DFT results

## Mo2O5Cl2 (No. 36)
r2SCAN with independent particles and HSE06's gap results
Abbe number V_d: 11.5
difference in optical absorption threshold between polarizations: 0.21 eV
independent-particle electronic dielectric constant: 4.82
maximum theoretical power conversion efficiency (PCE) of a solar absorber layer 500 nm thick: 1.9 %
linear absorption coefficient at a wavelength of 589 nm: 0.00 per μm

## Nb3C2H (Immm)
r2SCAN meta-GGA results
G: 159 GPa
Young's modulus of elasticity: 395 GPa

## W2Si3As3SeS3 (No. 146)
r2SCAN+D4 results
V/N: 21.6 Å^3/atom

## KNa3Ta4Si8O28 (P1)
r2SCAN meta-GGA results
ΔH_f: -2.97 eV atom⁻¹

## KBaBiNbO6 (F-43m)
G0W0 from r2SCAN results
band narrowing at E_F from r2SCAN to G0W0: -3 %
occupied quasiparticle bandwidth from one-shot GW on r2SCAN: 6.30 eV
Z(E_F) from r2SCAN-based G0W0: 0.60

## AlN (F-43m)
r2SCAN, of the electrons alone, at long wavelengths results
birefringence: 0.000
RI: 2.063
experiment: AlN (wurtzite, P63mc): refractive index 2.1 (at 555 nm, 300 K)

## copper palladium oxide CuPd4O5 (No. 15), temperature: 300
r2SCAN+U results
remark: without scattering by spins
lattice thermal conductivity along the most conductive direction at room temperature (BTE, r2SCAN+U): 57.64 W/(m·K)
r2SCAN+U BTE mean phonon thermal conductivity at room temperature neglecting phonon-isotope scattering: 58.69 W/(m·K)
lattice thermal conductivity along the a axis at room temperature from the Boltzmann transport equation with r2SCAN+U: 49.95 W/(m·K)
r2SCAN+U phonon thermal conductivity in the b direction at room temperature from the Boltzmann transport equation: 54.93 W/(m·K)
phonon thermal conductivity in the c direction at room temperature from the BTE with r2SCAN+U force constants: 57.48 W/(m·K)

## FePS3 (No. 12)
r2SCAN+rVV10 results
remark: without scattering by spins
lattice contribution to the thermal conductivity along a at room temperature (Boltzmann transport, r2SCAN functional): 2.95 W/(m·K)
lattice thermal cond. κ_latt ∥ b (T = 300 K, r2SCAN, Boltzmann eq.): 2.93 W/(m·K)
lattice thermal conductivity along the c axis at room temperature (BTE, r2SCAN): 1.52 W/(m·K)
direction-averaged phonon thermal conductivity of the isotopically pure crystal at room temperature from the Boltzmann transport equation with r2SCAN: 2.41 W/(m·K)
r2SCAN-BTE phonon thermal conductivity at room temperature, maximised over all directions: 2.95 W/(m·K)
experiment: thermal conductivity 2.7 W/(m K) (single crystal, in the basal plane, 300 K, time-resolved magneto-optical Kerr effect), thermal conductivity 0.85 W/(m K) (single crystal, along c, 300 K, time-resolved magneto-optical Kerr effect)

## lanthanum copper oxide LaCu2O4 (No. 88)
r2SCAN+U results
mass density: 6.48 g/cm³
energy relative to competing phases: -20 meV per atom

## zirconium silicide ZrSi (No. 141), (114) slab
r2SCAN meta-GGA results
workfunction: 3.69 eV

## lutetium hafnium nitride LuHfN2 (No. 166), spin-orbit: if heavy
Ziman's formula (on r2SCAN's electron-phonon coupling, with PBEsol's spin-orbit correction) results
temperature coefficient of the phonon-limited resistivity at room temperature (r2SCAN, with any spin-orbit correction): 0.453 % per K

## LaNiC (P42/mmc), (113) surface, no spin
r2SCAN meta-GGA results
E_surf: 1.54 J m-2

## AlBO3 (No. 182)
r2SCAN meta-GGA results
high-frequency dielectric constant: 3.10
frequency of the lowest-lying optic mode at the zone centre: 267 cm^-1
maximum zone-center phonon frequency with LO-TO splitting: 1448 cm^-1

## Fe-Co-Ir compound Fe2CoIr (No. 225)
r2SCAN meta-GGA results
G: 91 GPa
Young's modulus of elasticity: 239 GPa

## Ti2B2C(10-13) surface (No. 194)
DFT (PBEsol) results
workfunction: 4.72 eV

## calcium yttrium aluminum silicide CaYAlSi2 (No. 62)
r2SCAN meta-GGA results
ΔH_f: -0.62 eV atom⁻¹